| Formula | Space group | Case | Theory | Remark | Atomic volume [Å³/atom] | observed |
|---|---|---|---|---|---|---|
| tetragonal Ba<sub>3</sub>ZrTi<sub>2</sub>O<sub>9</sub> | P4mm, tetragonal | - | PBEsol | - | 13.3 | - |
| trigonal GaIn<sub>2</sub> | P-3m1, trigonal | - | WC | - | 23.9 | - |
| Si2GeO6 | C222 | -2% biaxial strain in the (100) plane | rigid-ion Morse (force field) | - | 14.6 | - |
| Sr2SnZrO6 | P4/mmm | - | r2SCAN | - | 13.8 | - |
| trigonal SnZnO<sub>2</sub> | P3m1, trigonal | - | revPBE | - | 16.4 | - |
| cubic Na<sub>4</sub>I<sub>3</sub>Cl | Pm-3m, cubic | - | PET-MAD-S 1.6+D3(BJ) (machine-learned potential) | - | 29.8 | - |
| Zr2Ge2PF | P4mm | - | PBE | - | 17.2 | - |
| triclinic Mn<sub>3</sub>OF<sub>5</sub> | P-1, triclinic | - | CHGNet 0.3.0 (machine-learned potential) | not the ground state | 12.9 | - |
| tetragonal Ba<sub>2</sub>SnTiO<sub>6</sub> | P4mm, tetragonal | initial structure: Pm | PBEsol | - | 13.4 | - |
| trigonal Te | P3<sub>1</sub>21, trigonal | uniaxially strained by -1.5% along [1-100] | PBE+D3(BJ) | - | 31.8 | unstrained Te (P3121): volume 34.00 Å³/atom (diffraction) |
| K2NiF4-type Sr<sub>2</sub>MoO<sub>4</sub> | - | - | PET-OMat-S (machine-learned potential) | - | 14.9 | - |
| rhombohedral Y<sub>2</sub>LuScO<sub>6</sub> | R3, rhombohedral | R3 atomic arrangement with 23% mixed pairs | SevenNet-l3i5 (machine-learned potential) | - | 13.8 | - |
| cubic SnSi<sub>7</sub> | P-43m, cubic | - | MS2 | - | 21.6 | - |
| hexagonal BaZrS<sub>3</sub> | P6<sub>3</sub>/mmc, hexagonal | - | SevenNet-0 (machine-learned potential) | - | 26.0 | - |
| orthorhombic Ta<sub>2</sub>O<sub>5</sub> | Pmmn, orthorhombic | +0.75% isotropic strain within the (010) plane | PBE | - | 14.3 | unstrained Ta2O5 (Pmmm): volume 12.73 Å³/atom (diffraction) |
| La2TiO5 | Pnma | +0.8% uniaxial strain along [100] | PBEsol | - | 15.2 | unstrained La2TiO5 (Pnma): volume 15.32 Å³/atom (diffraction) |